Calculated properties

compound	symmetry	system	method	result	measured
BaAlNbO5	No. 15	-	vdW-DF3-opt2	calculated band gap 3.15 eV	-
AgBC4N4	No. 215	copper replacing boron, substitution level 1/4	DFT (PBEsol)	substitution energy 3.92 eV	-
RbHS	Cmcm	(100) surface, 7.3 Å film	r2SCAN meta-GGA	surface energy 0.20 J/m2	-
pseudo-hollandite TlCr5Se8	-	neutral selenium-on-chromium antisite defect (site 1 of 3), 28-site supercell	PBEsol+DMFT	largest lasting moment of a d shell in the paramagnet 3.278 μB; largest instantaneous moment of a d shell 3.490 μB	-
Ni2InSn2	-	(100) slab, ~9 Å thick ({100} of the parent tetragonal lattice), outermost Sn replaced by Si	DFT (PBEsol)	density of states within about 0.2 eV of the Fermi level 0.544 states/eV per atom	-
K3Cu2O4	No. 63	neutral hydrogen at an interstitial site, 36-atom supercell, referenced to the pure elements	MACE-MPA-0 (machine-learned potential)	formation energy -0.44 eV	-
BaMoO4	No. 11	(001) surface plane, slab thickness = 14.9 Å	BLYP	calculated band gap 4.07 eV	bulk BaMoO4 (scheelite, I41/a): optical gap 4.3 eV (powder, solid-state synthesis at 900 C, crystallite size 154 nm, UV-Vis absorption)
PbO	No. 62	-	vdW-DF	volume 21.6 Å³/atom	PbO (P4/nmm): volume 19.65 Å³/atom (30 K, diffraction)
Sc5Ir4Pd	P4/mmm	-	HSE06 hybrid DFT	calculated band gap 0.00 eV	-
Sc4Zn	No. 139	gallium replacing zinc, substitution level 1/5	HSE06 hybrid DFT	density of states within about 0.4 eV of the Fermi level 0.986 states/eV per atom	-
MoFePtNi	-	(100) slab, thickness of about 7 Å, with substitution of the outermost Fe by Cr	PBEsol+DMFT	largest lasting moment of a d shell in the paramagnet 4.165 μB; largest instantaneous moment of a d shell 4.287 μB	-
PtAl4Si	No. 166	(10-10) surface plane, slab thickness = 7.3 Å	DFT (PBEsol)	work function 4.36 eV	-
PdIrTe3	Cmc21	(110) surface, 8.0 Å film	PBEsol+DMFT	largest lasting moment of a d shell in the paramagnet 0.040 μB; largest instantaneous moment of a d shell 0.723 μB; mass enhancement of the quasiparticles 1.019	-
Ta4VMoC4	P-1	neutral C vacancy (next to 1 Mo, 3 Ta and 2 V), 30-atom cell	DFT (PBEsol)	density of states within about 0.4 eV of the Fermi level 0.450 states/eV per atom	-
Cd4ZnS5	No. 44	-	Stillinger-Weber (force field)	lowest optical phonon at the zone centre (negative if imaginary) 74.95 cm⁻¹	-
Rh2PtIn	No. 139	-	r2SCAN+rVV10+SOC	density of states within about 0.4 eV of the Fermi level 1.005 states/eV per atom	-